With PBEsol, we obtain for LiBa₄Ta₃O₁₂ (space group Im-3m) an average electron effective mass of 0.72 m0.
With LDA, we obtain for TiAu4 (space group C2/m) (remark: doubtful: it includes the strain energy of another functional's geometry) an energy relative to the I4/m phase of 60.90 meV/atom.
Calculations on Y₂AuZn₃ (space group P4mm) with HSE12 yield a bulk modulus B0 of 69 GPa.
Calculations on Ni2CoAl4 (space group R-3m) with r²SCAN+rVV10 yield a density of states N(E) averaged over approximately EF ± 0.2 eV of 0.727 states/eV per atom.
Calculations on Ni₂Cu₃Pt₃Al₂ (space group Pm) with MACE-MPA-0 (machine-learned potential) yield a G_Hill of 61.03 GPa, a Young's modulus (Voigt–Reuss–Hill average) of 162.8 GPa, a polycrystalline Poisson's ratio ν (Hill average) of 0.333, an aggregate compressional wave velocity VP of 4.578 km/s, a transverse wave speed cT in a polycrystalline solid of 2.289 km/s and a Debye temperature ΘD from the average sound velocity of 321.0 K.
Calculations on Hf₂TeOH₂Br₂ (space group Pm) with evGW0@PBEsol yield an absorption edge at α = 10 μm⁻¹ of 3.061 eV, a reflectivity at 589 nm of 20.56 %, a real part of the complex refractive index at 589 nm of 2.659, an optical extinction coefficient at a wavelength of 589 nm of 0.000, a real part of the complex refractive index at 193 nm of 2.537 and an optical extinction coefficient at a wavelength of 193 nm of 1.667.
With r2SCAN, we obtain for Mg₄Rh₂PtAu (space group R-3m) ((0001) in-plane biaxial strain of +1%) a density of states N(E) averaged over approximately EF ± 0.2 eV of 0.162 states/eV per atom, a ΔE vs. the undeformed cell of 2.467 meV/atom and a mean biaxial stress (tension positive) of 2.612 GPa.
With PET-OMat-S+D3(BJ) (machine-learned potential), we obtain for Cu₂ZnSnS₄ (space group Pm) a ΔE vs. Pmn21 order of 37.44 meV/atom.
With HSE06, we obtain for In₄Pd₆SnPb (space group C2/m) ((100) in-plane biaxial strain of +0.5%) a density of states N(E) averaged over approximately EF ± 0.4 eV of 0.246 states/eV per atom.
Calculations on YTiPt₆ (space group P4/mmm) with r²SCAN+SOC yield an E_form of -0.97 eV/atom.
With WC, we obtain for InSbP2O8 (space group C2/m) (remark: doubtful: it includes the strain energy of another functional's geometry) an E_form of -1.76 eV/atom.
Calculations on TiAgCu₂ (space group Pmm2) with HSE06 (remark: doubtful: it includes the strain energy of another functional's geometry) yield an E_form of 0.15 eV/atom.
Calculations on Ni₂SnCuIn₂ (space group P3m1) with vdW-DF2 yield a density of states N(E) averaged over approximately EF ± 0.2 eV of 0.550 states/eV per atom.
With PBEsol+DMFT, we obtain for Co₂NiIn₃ (space group P4/mmm) a maximum long-time d-shell magnetic moment in the paramagnetic phase of 0.425 μB, a largest instantaneous d-shell magnetic moment of 1.415 μB and an effective mass enhancement of 1.770.
In the lab, Te2O3F2 (P-1) shows a = 5.153, b = 6.257, c = 6.888 Å (single crystal, single-crystal X-ray diffraction, on the paper's own axes). Calculations on Te₂O₃F₂ (space group P-1) (+1.2% axial strain in the [100] direction) with r²SCAN+D3(BJ) yield a cell length a of 5.129 Å, a cell parameter along the b axis of 6.186 Å, a c lattice constant of 6.820 Å, a density ρ of 5.688 g cm⁻³, a nearest-neighbor distance averaged over all atoms of 1.918 Å and a minimum distance from Te to its nearest neighbors of 1.886 Å.
With HSE06, we obtain for Ge₃Si₄C₃ (space group Cm) (under 8 GPa pressure) (remark: doubtful: the cell's symmetry or starting geometry may have kept it from a lower structure) a density of states N(E) averaged over approximately EF ± 0.2 eV of 0.105 states/eV per atom.
With SOGGA, we obtain for TaCo₂Ni (space group I-4m2) (applied [100]–[001] shear of +3%) a density of states N(E) averaged over approximately EF ± 0.2 eV of 0.859 states/eV per atom, an average vF of 2.259 10⁵ m/s, a near-EF spin polarization of -50.18 % and a max. atomic spin moment ms of 0.959 μB.
With r²SCAN+rVV10, we obtain for PtPdAgIn (space group Pmmm) a density of states N(E) averaged over approximately EF ± 0.2 eV of 0.205 states/eV per atom.
Calculations on Hf₂Ti₂IrCu (space group P4/mmm) with r2SCAN yield an E_form of -0.43 eV/atom.
Measurements on CuMoO4 (P-1) find a volume of 11.13 Å³/atom (diffraction). With PBEsol, we obtain for CuMoO4 (space group P2/c) an average volume per atom of 10.5 Å³ per atom.
When Au (Fm-3m) is measured, the band gap is 0 eV (a metal, no gap). Calculations on Au (space group P6/mmm) with LDA yield a computed Eg of 0.00 eV.
When unstrained CsBi4Te6 (C2/m) is measured, the band gap is 0.1 eV (approximate value). Calculations on CsBi4Te6 (space group C2/m) (+2% biaxial strain in the (100) plane, other dimensions held) with HSEsol yield a computed minimum vertical band gap of 0.843 eV.
Calculations on HfPt2 (space group I4/mmm) with SevenNet-0 (machine-learned potential) yield an E_form of -1.12 eV/atom.
Calculations on SrMoPO₂ (space group P4/mmm) with r2SCAN yield a cell length a of 4.033 Å, a c lattice constant of 4.815 Å, a density ρ of 5.226 g cm⁻³, a nearest-neighbor distance averaged over all atoms of 2.262 Å, a minimum distance from Sr to its nearest neighbors of 2.852 Å and a distance from Sr to its farthest first-shell neighbor of 3.141 Å.
Calculations on Mn₂V₃GaS₈ (space group R-3m) with HSE06 (remark: not the ground state) yield a max. atomic spin moment ms of 4.450 μB.
In the lab, Fe3C (Pnma) shows a band gap of 0 eV (a metal, no gap). Calculations on Fe3C (space group R-3c) (spins parallel) with PBEsol yield a computed Eg of 0.00 eV.
Calculations on Ti₃Mo₅ (space group Imm2) with EAM (force field) yield a lowest zone-centre optic mode frequency (negative when imaginary) of 91.59 1/cm.
Calculations on Hf₂TiGeO₈ (space group Cmmm) with GW (G0W0@r²SCAN) yield a computed Eg of 3.52 eV.
With MACE-MPA-0 (machine-learned potential), we obtain for CsInS2 (space group R-3m) a bulk modulus B0 of 44 GPa.
With PBEsol, we obtain for Ca₃YNP₂ (space group Immm) (+1.5% [001] uniaxial strain, lateral dimensions fixed) a computed Eg of 0.48 eV.
Calculations on Ba2Fe2OSe2Br2 (space group I4/mmm) with PBEsol yield a density of states N(E) averaged over approximately EF ± 0.2 eV of 0.498 states/eV per atom, a near-EF spin polarization of -53.78 % and a max. atomic spin moment ms of 3.319 μB.
Calculations on Fe2Pt2Ni3 (space group Cmmm) with BEEF-vdW yield a computed Eg of 0.00 eV.